Simulation summary

When ordered CdS0.5Se0.5 (space group Pmn21, #31) is calculated with DFT (LDA), the cell volume per atom is 25.9 Å^3/atom.
When ordered In0.5Ga1.5O3 (space group R3, #146) ((0001)-plane biaxial strain: +1.5%) is calculated with DFT (LDA), the cell volume per atom is 10.3 Å^3/atom.
We ran DFT (LDA) on TiHf2Si6 (space group C222) and found that its cell volume per atom is 15.0 Å^3/atom.
We ran DFT-PBEsol on cubic perovskite SnPbO3 (space group Pm-3m, #221) and found that its cell volume per atom is 13.5 Å^3/atom. Experiment gives SnPbO3 (Fd-3m) a volume of 15.39 Å³/atom (diffraction).
When tetragonal HfO2 is calculated with DFT-PBEsol, the cell volume per atom is 10.9 Å^3/atom. As measured, HfO2 (P21/c) has a volume of 11.53 Å³/atom (diffraction).
When wurtzite GaN (space group P63mc, #186) (pressure: 1.5 GPa) is calculated with rVV10, the cell volume per atom is 11.8 Å^3/atom. When GaN (P63mc) at ambient pressure is measured, the volume is 11.52 Å³/atom (diffraction).
When Ti4Hf3N7 (space group C2/m, #12) is calculated with WC, the cell volume per atom is 10.4 Å^3/atom.
When ordered W0.5Mo0.5O3 (space group Cmm2, #35) (pressure: 3 GPa) is calculated with PET-OMAD-S (machine-learned potential), the cell volume per atom is 13.7 Å^3/atom.
We ran DFT-r2SCAN on TaZrYLu (space group Pmm2, #25) ((001)-plane biaxial strain: -2.25%) and found that its cell volume per atom is 24.1 Å^3/atom.
We ran MACE-MPA-0+D3(BJ) (machine-learned potential) on bayerite H3AlO3 ((100)-plane biaxial strain: -2%) and found that its cell volume per atom is 7.0 Å^3/atom.
When SnPbAl2Mn2 (space group P4mm, #99) is calculated with DFT (LDA), the cell volume per atom is 16.8 Å^3/atom.
We ran Tersoff (force field) on ordered Ge0.3Si0.7 (space group Imm2, #44) (pressure: 6 GPa) and found that its cell volume per atom is 19.6 Å^3/atom.